FeLa2S4 in Pnma
functional: r2SCAN+rVV10
calculated band-gap energy: 0.34 eV

S3Se3ThZr2 in C2/m
functional: r2SCAN+rVV10
calculated band-gap energy: 1.52 eV

K4BN2Cl in P21/c
functional: r²SCAN
calculated band-gap energy: 1.85 eV

Mn2O4Si in Fddd
functional: HSE06
calculated band-gap energy: 3.64 eV

Na2O6OsV in C2/m
functional: HSE06
calculated band-gap energy: 0.00 eV

BiNbO5Sr in P21/c
functional: r²SCAN
calculated band-gap energy: 3.89 eV

BiCuVO4(O2) in P21/c
functional: r2SCAN+rVV10
calculated band-gap energy: 0.97 eV

Al2MoO6 in P21/c
functional: r²SCAN
calculated band-gap energy: 0.08 eV

Ca2MgBe6Al3P9 in P63
functional: HSE06
calculated band-gap energy: 1.53 eV

La3MoO6 in C2
functional: r²SCAN
calculated band-gap energy: 1.38 eV

Lu3Fe2Si3 in Cmcm
functional: r²SCAN
calculated band-gap energy: 0.00 eV

Y2TiAl in P21/m
functional: r²SCAN
calculated band-gap energy: 0.00 eV

SSb2Se2 in R-3m
functional: HSE06
calculated band-gap energy: 0.31 eV
expt.: SSb2Se2 (alloy, Pnma): band gap 1.25 eV (nanostructure, optical absorption)

Ag3AsO4 in P-43n, spin-restricted
functional: r2SCAN+rVV10
calculated band-gap energy: 0.00 eV
expt.: Ag3AsO4 (P-43n): band gap 1.6 eV (powder)

Cr2Nb8O7 in I4/mmm
functional: r²SCAN
calculated band-gap energy: 0.00 eV

cryolite-type F6Na3Ni
functional: HSE06
calculated band-gap energy: 3.18 eV

FeGaO3 in C2/m
functional: r2SCAN+U
calculated band-gap energy: 2.31 eV
expt.: FeGaO3 (Pna21): band gap 2.3 eV (approximate value)

BiGaS5Ti in P-1
functional: r2SCAN+rVV10
calculated band-gap energy: 0.63 eV

GeO6W2 in C2/c
functional: r²SCAN
calculated band-gap energy: 0.00 eV

BaO7W2 in P21/c
functional: r²SCAN
calculated band-gap energy: 3.49 eV

Pt2CrTe2 in R3m
functional: r²SCAN
calculated band-gap energy: 0.00 eV

ordered In0.25Ga0.75Te2Cl3 in R32, start: HSE06
functional: GW (G0W0 from HSE06)
calculated band-gap energy: 2.85 eV

S3Te2 in C2
functional: r2SCAN+rVV10
calculated band-gap energy: 0.41 eV

LiNbO3-type MgTiO3 in R3c
functional: HSE06
calculated band-gap energy: 5.11 eV
expt.: MgTiO3 (geikielite, R-3): band gap 3.7 eV